DFT results

Task: estimate the r2SCAN meta-GGA result for CuGaSeS [#24].
Answer: formation energy -0.65 eV/atom

Q: What does vdW-DF2 give for Al2NP [R3m] (at 5 GPa)?
A: The volume is 15.2 Å³/atom.

Task: estimate the PBEsol+SOC result for GdCuOSe [#129] (under uniaxial strain of +1.5% in the [100] direction).
Answer: net magnetic moment 1.74 μB/atom

Task: estimate the DFT-LDA result for ZrTe [P-6m2] (+1.5% uniaxial strain along [11-20]).
Answer: volume 23.1 Å³/atom
When unstrained ZrTe (P-6m2) is measured, the volume is 23.63 Å³/atom (diffraction).

Task: estimate the DFT-LDA result for TaCoRh2 [#123] (remark: doubtful: it includes the strain energy of another functional's geometry).
Answer: formation energy -0.50 eV/atom

Task: estimate the GGA-PBEsol result for Sn6CSi3 [#160] (remark: without LO-TO splitting).
Answer: highest zone-center phonon frequency 695 cm-1

Task: estimate the LDA (VWN) result for ZrPt3Si2 [#191] (at the lattice parameters of ZrCo3Si2).
Answer: density of states within about 0.2 eV of the Fermi level 0.396 states/eV per atom

Task: estimate the r2SCAN meta-GGA result for Rb2ZrClI3Br2 [#8] (under uniaxial strain of +2% in the [001] direction).
Answer: lowest optical phonon at the zone centre (negative if imaginary) 16.75 cm⁻¹, mean electronic relative permittivity 3.423 and long-wavelength refractive index (mean over directions) 1.850

Q: What does PBEsol0 give for B20 CoSi [#198]?
A: The calculated band gap is 0.39 eV.

Q: What does GGA-PBEsol give for CaZn3O4 [Amm2] (remark: without LO-TO splitting)?
A: The highest zone-center phonon frequency is 587 cm-1.

Task: estimate the PET-OMat-S (machine-learned potential) result for Mo3Co3Al2 [R32].
Answer: volume 13.5 Å³/atom

Q: What does PET-OMat-S (machine-learned potential) give for Au3CuCl4 [#121] (remark: without LO-TO splitting)?
A: The highest zone-center phonon frequency is 218 cm-1.